At the PET-OMat-S (machine-learned potential) level, NiSnSb2 in R3m, No. 160 shows a Hill shear modulus of 8.77 GPa, a VRH-averaged elastic modulus E of 24.88 GPa, an elastic constant C11 of 68.38 GPa, an elastic constant C12 of 47.35 GPa, an elastic constant C13 of 39.80 GPa and an elastic constant C33 of 69.79 GPa.
At the HSE03 level, hexagonal Gd2O3 in P-3m1, No. 164 shows a total magnetic moment per atom of 2.8 μB per atom.
According to DFT (PBEsol), HfVO4 in Pmc21, No. 26 has a mass per unit volume of 4.680 g/cm^3, a ⟨d_NN⟩ of 1.865 angstrom, a unit-cell edge length a of 3.845 angstrom, a b-axis lattice constant of 9.148 angstrom, a lattice parameter c of 5.920 angstrom and an average nearest-neighbor distance around Hf (CN = 5) of 2.002 angstrom.
According to DFT (PBEsol), the CsNiCl3(11-20) surface in P63/mmc, No. 194 (film thickness 10.6 Å) has a surface energy γ of 0.2 J m⁻².
According to r2SCAN+D3(BJ), the BaSe2(010) surface in C2/c, No. 15 (film thickness 9.6 Å) has an electron affinity of 3.3 eV.
According to PBE+D3(BJ), Mo3S4Te2 in Cm, No. 8 has a hole conductivity effective mass (directional harmonic mean) of 0.906 m0.
According to r2SCAN meta-GGA, the (001) surface of tetragonal scheelite BiVO4 in I41/a (8.7 Å film) has a ⟨d_NN⟩ of 1.830 angstrom and a film thickness measured between the outermost atomic centers of 7.503 angstrom.
According to r2SCAN meta-GGA, the point defect Hf_Nb (site 1 of 2) in TiNb2TaC4 in P2/m, No. 10 (doped with 12.5% hafnium) has an average DOS within approximately ±0.4 eV of the Fermi level of 0.307 states/eV per atom.
According to RPBE, the SnF2(001) surface in P41212, No. 92 (film thickness 19.3 Å) has a computed band gap of 3.5 eV.
At the revPBE level, the β-Nb2N(10-10) surface (film thickness 13.7 Å) shows an electron work function of 3.2 eV.
According to PBE0@PBE, a two-dimensional (2D) nanosheet of orthorhombic GeS in Pnma, No. 62 (1-layer slab) has a computed smallest valence-to-conduction band gap at the same k-point of 3.146 eV. Experimentally, bulk GeS (Pnma) has a smallest direct gap of 1.7 eV (single crystal, 20 K, photoreflectance).
At the DFT (PBEsol) level, the point defect Cd_Al (site 4 of 4) in Al4As3Sb in Cm, No. 8 (+1.2% biaxial strain in the (10-10) plane (indexed on the ordered cell), 1 in 16) shows a unit-cell edge length a of 7.043 angstrom, a b-axis lattice constant of 4.149 angstrom, a lattice parameter c of 13.78 angstrom, a ⟨d⟩ from the doped site to its 4 NNs of 2.618 angstrom and a per-atom volume change ΔV/V_0 of -0.173 %.
At the DFT (PBE) level, the FeCoNi(100) surface in I4mm, No. 107 (film thickness 6.2 Å) shows an electron work function of 4.3 eV.
According to DFT (PBEsol), the CrCdSTe(11-20) surface in P3m1, No. 156 (film thickness 3.8 Å) has an electron affinity of 4.3 eV.
According to DFT-LDA, the neutral point defect Hf_Ti (next to 3 N and 3 O) in Hf3Ti3N4O6 in Amm2, No. 38 (supercell size: 48 atoms) has a computed widest gap in the density of states around E_F of 1.972 eV and a computed E_LUMO − E_HOMO of 1.972 eV.
According to rev-vdW-DF2, a sheet of Sb4SSe3Te2 in Cm (2 layers) (remark: doubtful) has a CBM effective mass of 0.11 m0.